Calculated properties

* PbSrNa2Br6 in R3, No. 146: r²SCAN V/N 33.6 Å^3/atom
* In4Sb3Bi in P-43m, No. 215, under biaxial strain of +4.5% in the (001) plane, other dimensions fixed: BEEF-vdW (remark: without LO-TO splitting) highest-frequency Γ mode without LO–TO splitting 133 cm⁻¹
* V3ZrC4 in Pmm2, No. 25: PET-OMat-S (machine-learned potential) (remark: doubtful: it relaxed to a cell whose proportions differ from the given one's by over 8%) K0 151 GPa
* ZrGeC2 in P3m1, No. 156: PBEsol K0 149 GPa
* WSc3O in Pm-3m, No. 221: PBEsol average DOS within approximately ±0.2 eV of the Fermi level 0.539 states/eV per atom, polycrystalline shear modulus in the Voigt-Reuss-Hill approximation 72.28 GPa, E_VRH 183.8 GPa, c11 204.1 GPa, c12 98.97 GPa, c44 89.49 GPa
* Mo3TiCN3 in P3m1, No. 156: r²SCAN (remark: doubtful: the average over energy may be far from the value at the Fermi level itself, and can even change the other way) average DOS within approximately ±0.2 eV of the Fermi level 0.410 states/eV per atom
* NbTaSrBa3Se9 in P3m1, No. 156: TASK electron effective mass 0.40 m₀
* Mo2CaO4 in I4_1/amd, No. 141, under uniaxial strain of +3.6% in the [100] direction: SOGGA11 net spin moment 0.00 μB per atom
* L12 Rh3Ti, under uniaxial strain of +3% in the [111] direction: PBEsol (remark: without LO-TO splitting) highest-frequency Γ mode without LO–TO splitting 235 cm⁻¹
* Cu2BaSi in Pmmn, No. 59: PBEsol lowest zone-centre optic mode frequency (negative when imaginary) 51.48 cm⁻¹, total EPC strength λ 0.326, mean free path of electrons at 300 K 7.681 nm
* Pb2SnSiO8 in C2/m, No. 12: HSE06 theoretical band gap 1.58 eV
* Sn3NiBa in I4mm, No. 107: AM05 V/N 24.8 Å^3/atom
* PbCsCl3 in I4/mcm, No. 140: PBEsol V/N 34.4 Å^3/atom; vs measured: PbCsCl3 (Pm-3m): volume 35.22 Å³/atom (diffraction)
* VMg3O4 in P2/c, No. 13: PBEsol theoretical lowest direct bandgap 1.147 eV
* AlAgPdHf in F-43m, No. 216: MS-PBEl formation energy from the elements -0.56 eV/atom
* PbAlMn2 in I4mm, No. 107, lattice parameters set to Mn2AlGe values: r²SCAN mean NN distance 2.388 angstrom, mean Pb-site bond distance (CN = 10) 2.742 angstrom
* wurtzite BP in P63mc: GFN1-xTB (tight binding) (remark: without LO-TO splitting) highest-frequency Γ mode without LO–TO splitting 789 cm⁻¹; vs measured: BP (zinc blende, F-43m): highest zone-centre phonon 794 cm⁻¹ (300 K, Raman scattering)
* AgNiHf2 in Fm-3m, No. 225: OFR2 theoretical band gap 0.00 eV
* ordered In0.75Al0.25Sb in Pmm2, No. 25: HSE06 theoretical band gap 0.71 eV
* Pt2Mo in I4/mmm, No. 139: PBEsol (remark: doubtful: the average over energy may be far from the value at the Fermi level itself, and can even change the other way) average DOS within approximately ±0.2 eV of the Fermi level 0.728 states/eV per atom
* AuSiAs in R3m, No. 160: PBEsol+D3 electron effective mass 0.14 m₀
* Ga4Zn2YCa in Amm2, No. 38: HSE06 average DOS within approximately ±0.2 eV of the Fermi level 0.280 states/eV per atom
* InAg2BS4 in I-4, No. 82: HSE06 theoretical lowest direct bandgap 2.387 eV
* Ga3AlN4 in P-43m, +1.6% uniaxial strain along [001]: rev-vdW-DF2 theoretical lowest direct bandgap 2.276 eV; vs measured: Ga3AlN4 (alloy, P63mc): band gap 3.95 eV (film, 106 nm, 300 K, spectroscopic ellipsometry)
* Bi3In3Cd3SeS2 in Cm, No. 8: HSE06 average DOS within approximately ±0.4 eV of the Fermi level 0.055 states/eV per atom
* Ge3Si2 in R-3m: CAM-B3LYP theoretical lowest direct bandgap 3.914 eV
* SnScMg2 in P4/mmm, No. 123: HISS theoretical band gap 0.00 eV
* Sn2Ru2LaCa in P4mm, No. 99, under biaxial strain of +4.5% in the (001) plane, other dimensions fixed: r²SCAN mean NN distance 2.879 angstrom, minimum first-shell distance around Ru 2.752 angstrom, longest Ru bond length in the first coordination shell 2.757 angstrom
* PtSi2 in Pnnm, No. 58: PBEsol bulk resistivity at room temperature 24.5 μΩ cm
* SnZnCdSe4 in I-4, No. 82: r²SCAN formation energy from the elements -0.63 eV/atom
* SnCd3SSe3 in R3m: PET-OMat-S (machine-learned potential) formation energy from the elements -0.47 eV/atom
* FeSc3O in Pm-3m, No. 221: SOGGA11 net spin moment 0.22 μB per atom